Computed values

| compound | symmetry | system | theory | remark | ω_max(Γ) [cm⁻¹] | experiment |
|---|---|---|---|---|---|---|
| BaBiPO6 | P312 | - | r2SCAN+D3(BJ) | without LO-TO splitting | 718 | - |
| AgPt2V | P4/mmm | - | hybrid DFT (HSE06) | without LO-TO splitting | 297 | - |
| K2NiF4-type Ca2SiO4 | I4/mmm | +2.4% uniaxial deformation along [110], cell otherwise fixed | r2SCAN+D4 | without LO-TO splitting | 722 | - |
| ZnAg2Ba | R-3m | - | MACE-MPA-0 (machine-learned potential) | without LO-TO splitting | 133 | - |
| CrB-type YSi | - | -4.5% uniaxial deformation along [010], cell otherwise fixed | optPBE-vdW | without LO-TO splitting | 361 | - |
| MgCdPb2N4 | I-4 | - | DFT (r2SCAN) | without LO-TO splitting | 544 | - |
| SC16 GaAs | - | - | DFT-PBEsol | without LO-TO splitting | 248 | GaAs (F-43m): highest zone-centre phonon 267.5 cm⁻¹ (zone-centre TO phonon) |
| Ge3C | C2/m | - | DFT-PBEsol | without LO-TO splitting | 649 | - |
| Cd2ZnC3N6 | C2/m | ε_biax = +2% in the (010) plane | DFT-PBEsol | without LO-TO splitting | 2004 | - |
| chalcopyrite AlCuS2 | I-42d | - | DFT (r2SCAN) | without LO-TO splitting | 445 | highest zone-centre phonon 446 cm⁻¹ (single crystal, 300 K, Raman scattering) |
| Ba2Zn2SiSn | P-6m2 | - | DFT (r2SCAN) | without LO-TO splitting | 225 | - |
| Ga6InAs5Sb2 | Imm2 | ε_biax = -2% in the (001) plane | DFT (r2SCAN) | without LO-TO splitting | 275 | - |